DFT results

crystal & symmetry & theory & remark & result & experiment \\
\hline
B2 FeRh & Pm-3m & r²SCAN & - & largest atomic moment 3.43 μB; magnetisation 1.92 T; size of the spin polarisation at Fermi level 82 %; lead of parallel spins over the best other order 28 meV per magnetic atom & ordered moment = 3.3 μB (CsCl type, for Fe, antiferromagnetic phase, neutron diffraction), saturation moment per atom = 1.85 μB (CsCl-type, polycrystal, 52.0 at.% Rh; high-temperature ferromagnetic phase, extrapolated to 0 K, magnetization) \\
CrVO5 & C2 & r2SCAN+U & - & largest atomic moment 0.80 μB; magnetisation 0.13 T; lead of parallel spins over the best other order 1 meV per magnetic atom & - \\
B2 CoAl & Pm-3m & r²SCAN & - & largest atomic moment 0.59 μB; magnetisation 0.00 T; size of the spin polarisation at Fermi level 0.0 %; lead of parallel spins over the best other order -21 meV per magnetic atom & - \\
Nb2CsS4 & P-6m2, hexagonal & r²SCAN & the magnetic order is undecided & largest atomic moment 0.15 μB; magnetisation 0.00 T; size of the spin polarisation at Fermi level 36 %; lead of parallel spins over the best other order 7 meV per magnetic atom & - \\
Dy5Pd2Cd & I4/mcm & r²SCAN & 4f moments left out; the magnetic order is undecided & largest atomic moment 0.03 μB; magnetisation 0.03 T; size of the spin polarisation at Fermi level 1 %; lead of parallel spins over the best other order 3 meV per magnetic atom & - \\
SrCoO3 & P63/mmc & r2SCAN+U & the magnetic order is undecided & largest atomic moment 0.96 μB; magnetisation 0.20 T; lead of parallel spins over the best other order 0.0 meV per magnetic atom & SrCoO3 (cubic perovskite, Pm-3m): ordered moment = 2.5 μB (single crystal, for Co, high-pressure synthesis), saturation moment per atom = 0.5 μB \\
VTa2B6 & R-3m, rhombohedral & r²SCAN & - & largest atomic moment 1.08 μB; magnetisation 0.00 T; size of the spin polarisation at Fermi level 0.0 %; lead of parallel spins over the best other order -46.2 meV per magnetic atom & - \\
NiLa2C2 & I4/mmm, tetragonal & r²SCAN & - & largest atomic moment 0.75 μB; magnetisation 0.00 T; size of the spin polarisation at Fermi level 0.0 %; lead of parallel spins over the best other order -51 meV per magnetic atom & - \\
SnAuTi & F-43m, cubic & r2SCAN+rVV10 & - & largest atomic moment 0.87 μB; magnetisation 0.18 T; size of the spin polarisation at Fermi level 92 %; lead of parallel spins over the best other order 3 meV per magnetic atom & - \\
Fe2UAs2 & I4/mmm, tetragonal & r²SCAN & - & largest atomic moment 2.81 μB; magnetisation 1.09 T; size of the spin polarisation at Fermi level 21 %; lead of parallel spins over the best other order 15 meV per magnetic atom & - \\
FeNa2O4 & Cmcm, orthorhombic & r2SCAN+U & - & largest atomic moment 1.40 μB; magnetisation 0.00 T; lead of parallel spins over the best other order -3 meV per magnetic atom & - \\
Rh4B & Pm-3m & GGA-PBE & - & largest atomic moment 0.26 μB; magnetisation 0.17 T; size of the spin polarisation at Fermi level 2 %; lead of parallel spins over the best other order 1 meV per magnetic atom & - \\